Simulation summary

Compound, Space group, System, expt., Functional, Remark, Result
ordered Hf₁.₅Zr₁.₅N, No. 155, 9 GPa, -, DFT-r2SCAN, -, ΔV/V0 -5.245 %
Zr₂MnIr₂CuAl₂, No. 115, "P-4m2-ordered, unlike-pair fraction 33%", -, DFT-r2SCAN, -, atomic volume 15.1 Å³/atom
ScInGaAlAs4, Pm, at 2 GPa, -, DFT-PBEsol, -, directionally averaged hole effective mass (harmonic mean) 0.147 m₀
Sn4CSi3, Amm2, +1% biaxial strain in the (001) plane, -, DFT-r2SCAN, -, density of electronic states g(E) within roughly 0.2 eV on either side of the Fermi level 0.087 states/eV per atom; elastic strain energy 1.651 meV/atom; avg. in-plane stress (+ = tension) 1.123 GPa
IrGe₂, No. 225, -, -, DFT-r2SCAN, -, computed band gap Eg 0.00 eV
rock salt InN, No. 225, under biaxial strain of -0.8% in the (001) plane, "InN (F-43m): highest zone-centre phonon = 457 cm⁻¹ (film, Raman scattering)", WC, without LO-TO splitting, top zone-centre optical mode 317 cm^-1
TiNb₂Pb, No. 131, -, -, DFT-HSE06, -, net spin moment 0.35 μB/atom
CsKCa2Bi2, P4mm, -, -, DFT-PBEsol, doubtful, directionally averaged hole effective mass (harmonic mean) 2.777 m₀
C8H10N2O6, P1, at 1.5 GPa, -, rVV10, -, me* 4.27 m₀
Co8InSiAl6, Fmmm, no spin, -, DFT-PBEsol, -, computed band gap Eg 0.00 eV
BaSrY₂O₅, No. 2, under biaxial strain of -1.5% in the (001) plane, -, DFT-r2SCAN, -, atomic volume 16.4 Å³/atom
Pb₅HgS₃Te₃, No. 156, -, -, WC, -, enthalpy of formation -0.37 eV atom⁻¹
CrFe₂Co, No. 119, -, -, optB86b-vdW, doubtful: it includes the strain energy of another functional's geometry, enthalpy of formation 0.04 eV atom⁻¹
Cu2AlGaSSe3, P1, -, -, DFT-PBEsol, -, atomic volume 20.6 Å³/atom
ZrS2O6, P-3m1, on the lattice of ZrSe2O6, -, HSE06+D3, doubtful: it relaxed to a cell whose proportions differ from the given one's by over 8%, computed Eg (direct) 4.562 eV
SrPdFeBi₂, No. 22, -, -, MS-B86bl, -, net spin moment 0.00 μB/atom